Calculated properties

D019 Ni3Sn, (0001) surface, 8.4 Å thick film / GGA-PBEsol / surface energy σ: 1.67 J/m2
orthorhombic MgSiN2 in Pna21 / PBE+D3 (remark: doubtful: it includes the strain energy of another functional's geometry) / heat of formation: -1.40 eV/atom
ZrCuSiP in P4/nmm / GGA-PBEsol / volume per atom: 14.9 Å³/atom
Cs2YAgF6 in Fm-3m / HSE06+D3(BJ) / calculated direct band gap: 5.575 eV
NaCoF4 in Cmmm / PBEsol+U / shear modulus (VRH average): 15.48 GPa / VRH Young's modulus: 42.28 GPa / largest single-site spin moment (m_max): 3.245 Bohr magnetons / polycrystalline Poisson's ratio ν (Hill average): 0.365 / polycrystalline P-wave velocity: 4.618 km/s / polycrystalline shear wave velocity: 2.127 km/s
pyrite-type IrO2 / LDA (remark: doubtful: it includes the strain energy of another functional's geometry) / heat of formation: -1.14 eV/atom [experimental value: IrO2 (P42/mnm): formation enthalpy -240.2 kJ/mol]
Cs4SnGeCl12 in R-3m / r²SCAN / effective mass of electrons: 0.69 m₀
HfIr3, film with its surfaces parallel to the (111) planes, slab thickness of about 9 Å / revPBE / work function: 4.34 eV
marcasite LiO2 in Pnnm, O-site N, substitution level 1/16 / GGA-PBE / unit cell dimension a: 3.939 angstrom / b: 5.385 angstrom / c: 2.834 angstrom / mean shortest interatomic distance from the doping site: 1.211 angstrom / ΔV_atom/V_atom: 12.31 %
rutile-type ZrO2 in P42/mnm / GGA-PBEsol / heat of formation: -3.49 eV/atom [experimental value: ZrO2 (monoclinic, P21/c): formation enthalpy -258.5 kcal/mol (298 K)]
SnGe3 in P3m1, (11-20) surface, 4.2 Å film, hydrogen-capped / GGA-PBE / IP: 5.34 eV
WReS4 in C2/m / r²SCAN+D3(BJ) / average interlayer spacing: 6.149 angstrom
ilmenite CdSnO3, (0001) surface, 15.0 Å thick film / GGA-PBEsol / IP: 6.41 eV
Al3PAs2 in I-4m2, (100) surface, 9.9 Å thick film / HSE / calculated bandgap energy: 1.43 eV
hexagonal close-packed Y, neutral Y self-interstitial, 36-atom supercell / GGA-PBEsol / N(E) within ~0.4 eV of EF: 1.522 states/eV per atom
antiferrodistortive SrTiO3 / r²SCAN / volume per atom: 12.0 Å³/atom [experimental value: volume 11.84 Å³/atom (diffraction)]
In5BN4P2 in P3m1, Ge substituting for In (site 1 of 5), 1 in 15 / LDA (remark: doubtful: it includes the strain energy of another functional's geometry) / ΔE_sub: 0.42 eV
SnGe2Si3N8 in Pm, Si-site Hf (site 1 of 3), substitution level 1/6 / GGA-PBE / calculated largest energy gap near the Fermi level: 2.059 eV / calculated highest occupied to lowest unoccupied eigenvalue gap: 2.059 eV
LiBGeO4 in I-4, (100) surface, 9.1 Å film / RPBE (remark: doubtful: it includes the strain energy of another functional's geometry) / surface energy σ: 1.44 J/m2
Ti3Ta2NbC6 in C2/m, (100) surface, 14.0 Å thick film / GGA-PBE / surface energy σ: 3.50 J/m2
CaMgF4 in Cmmm, (010) surface, 14.3 Å thick film / GGA-PBE / calculated direct band gap: 5.879 eV
TaNbS4, 2D sheet / r²SCAN / mean in-plane stiffness (2D Young's modulus): 104.4 N/m
Hf2ZrTi2N5 in C2/m, neutral Hf antisite on the Ti site, 30-atom supercell / r²SCAN / mean radial displacement of the defect's first coordination shell (positive outward): 0.012 angstrom / largest host-atom relaxation distance: 0.061 angstrom
BiSbSeTe2 in R3m / optB88-vdW (remark: without LO-TO splitting) / highest-frequency Γ mode without LO–TO splitting: 162 cm⁻¹
rhombohedral BN, 2D sheet, thickness of 3 layers / non-SCC DFTB+LJ (tight binding) / hole effective mass (harmonic mean over directions): 0.656 m₀
sudburyite (PdSb), (10-10) surface, 3.5 Å thick film / GGA-PBE / work function: 4.96 eV
In2NP in R3m, neutral interstitial H atom, 28-atom supercell / GGA-PBE / N(E) within ~0.4 eV of EF: 0.102 states/eV per atom
Ge7Si5 in R3, Ge-site N (next to 3 Ge and 1 Si), doped with 14.3% nitrogen / SCAN / calculated highest occupied to lowest unoccupied eigenvalue gap: 0.000 eV
antifluorite Mg2Ge in Fm-3m / PET-OMat-S (machine-learned potential) / polycrystalline P-wave velocity: 5.730 km/s / polycrystalline shear wave velocity: 3.482 km/s / elastic-constant Debye temperature TD: 409.0 K [experimental value: Debye temperature 492 K (from elastic constants measured by sound velocities at 80-300 K)]
Pb2SnS2Se in P3m1 / r²SCAN (remark: doubtful) / hole effective mass (harmonic mean over directions): 0.112 m₀
tungstenite (WS2) in P63/mmc / rev-vdW-DF2 / volume per atom: 18.0 Å³/atom [experimental value: volume 17.68 Å³/atom (diffraction)]
Nb2CN in Pmm2 / GGA-PBE / N(E) within ~0.4 eV of EF: 0.528 states/eV per atom